1. GaP (gallium phosphide), film with its surfaces parallel to the (0001) planes, approximately 13 Å thick: revPBE computed band-gap energy 0.00 eV
2. Hf2CN in P4/mmm: GGA-PBE volumetric mass density 13.09 g cm⁻³, average nearest-neighbour interatomic distance 2.294 angstrom, average distance d_avg from C to the 6 nearest atoms 2.299 angstrom, average distance d_avg from N to the 6 nearest atoms 2.299 angstrom
3. Zn4Se3S in P-43m: GGA-PBEsol frequency of the highest optical mode at Γ in the computed cell 286.8 cm^-1, ΔH_mix relative to ZnS (F-43m) and ZnSe (F-43m) 7.297 meV per atom
4. Ba2IrO4 in I4/mmm: LDA electronic DOS in a window of about ±0.2 eV centered on the Fermi energy 0.490 states/eV per atom
5. La4Hf2ZrO12 (lanthanum hafnium zirconium oxide) in R-3: MACE-MPA-0 (machine-learned potential) B0 143 GPa
6. InGa3O6 in R3, neutral In-on-Ga antisite (site 2 of 3), 40-atom cell, from the pure elements: rSCAN (remark: doubtful: it includes the strain energy of another functional's geometry) formation energy E_f 0.87 eV
7. ThNiIn intermetallic in P-62m, (10-10)-oriented surface, 12.5 Å slab: GGA-PBEsol surface energy γ 1.57 J m⁻²
8. Mg2SnSiN4 in I-4, C dopant on a N site, substituted fraction x = 1/20: PET-OMat-S (machine-learned potential) ΔE_sub 3.72 eV
9. Al5PAs3Sb in R3m: LDA (remark: doubtful: the gap is so narrow that the bands may be inverted) me* 0.33 mₑ
10. Pb3Sn2S2Se3(11-20) slab in R-3m, 6.4 Å slab: GGA-PBE computed minimum direct band gap 0.294 eV
11. CdCl2 (cadmium chloride) in Pnnm, (001)-oriented surface, 9.7 Å slab: HSE electron affinity χ 4.61 eV
12. Sc2Se2Te, Bi dopant on a Te site in a sheet, substituted fraction x = 1/7: GGA-PBEsol (remark: doubtful: the moment doesn't fit the electron count, so bands are partly filled on this k-mesh) total magnetization of the cell 0.519 Bohr magnetons, largest atomic spin magnetic moment 0.072 Bohr magnetons
13. chalcopyrite InGaP2(110) slab, 6.0 Å slab: GGA-PBE computed band-gap energy 0.59 eV [experimental value: bulk Ga0.5In0.5P (alloy, F-43m): band gap 1.9 eV (298 K, direct, disordered, lattice-matched to GaAs, spectroscopic ellipsometry)]
14. Cs2SnBrI5 in I4mm: r²SCAN lattice constant a 8.315 angstrom, lattice parameter c 11.67 angstrom
15. In5NP3As(010) slab in Imm2, 6.1 Å slab: PET-OMat-S (machine-learned potential) surface energy γ 0.62 J m⁻²
16. low cristobalite (silica), (001)-oriented surface, 12.4 Å slab: HSE06@PBE computed minimum direct band gap 5.594 eV [experimental value: bulk SiO2 (P42/mnm): optical gap 8.75 eV (single crystal, 290 K, optical absorption threshold)]
17. Cu3Ni intermetallic in Pm-3m: WC electronic DOS in a window of about ±0.2 eV centered on the Fermi energy 0.531 states/eV per atom
18. stage-2 LiC12, 2D slab, thickness of 2 layers: PBE+D3(BJ) cleavage energy 0.34 J m⁻²
19. GaAl2As3 in P3m1, (11-20) surface, 10.1 Å film: GGA-PBEsol surface energy γ 0.77 J m⁻²
20. delta-Ni2Al3(10-10) slab, 3.5 Å slab: GGA-PBE WF 4.41 eV
21. Sn3SiSSe7 in P1: PET-MAD-S 1.6 (machine-learned potential) isotropic aggregate VS 1.543 km s⁻¹, Debye temperature from elastic wave velocities 164.2 K
22. CaSn intermetallic in Cmcm, (010)-oriented surface, 5.7 Å slab: GGA-PBEsol electronic DOS in a window of about ±0.2 eV centered on the Fermi energy 0.443 states/eV per atom
23. Sr2AlGaSi2H2 in Pm: PET-OMat-S (machine-learned potential) cell volume per atom 19.0 Å³ per atom
24. In3Al5P8 in Cm, Ga substituting for Al (site 4 of 5), 1 in 10: r²SCAN (remark: doubtful: it includes the strain energy of another functional's geometry) ΔE_sub 0.49 eV
25. Cu2InGaO4 (copper indium gallium oxide) in P-3m1: GGA-PBE cell volume per atom 12.8 Å³ per atom
26. YAgTe2 (yttrium silver telluride) in P-42_1m, (100)-oriented surface, 6.9 Å slab: HSE06@PBE ionization energy 5.79 eV
27. α-titanium(0001) slab in P6_3/mmc, 15.8 Å slab: CHGNet 0.3.0 (machine-learned potential) surface energy γ 0.62 J m⁻² [experimental value: Ti (P63/mmc): mean surface energy 1.7 J/m²]
28. BaAgBi intermetallic in P6_3/mmc: HSEsol computed largest spacing between adjacent energy levels near the Fermi level 0.284 eV, computed E_gap (HOMO-LUMO) 0.284 eV
29. FeNiB2 in P21/m: MACE-MPA-0 (machine-learned potential) cell volume per atom 7.9 Å³ per atom
30. RbO3Br in R3m: WC cell volume per atom 16.9 Å³ per atom
31. GeSi2C2Sn in P3m1, Ga dopant on a Si site (next to 4 Ge), 25% Ga doping: GGA-PBEsol lattice constant a 3.442 angstrom, lattice parameter c 18.11 angstrom, ⟨d⟩ from the doped site to its 4 NNs 2.413 angstrom, change in average atomic volume -0.102 %
32. Mg2Cd2ZnS3Se2 in P1: GGA-PBEsol me* 0.16 mₑ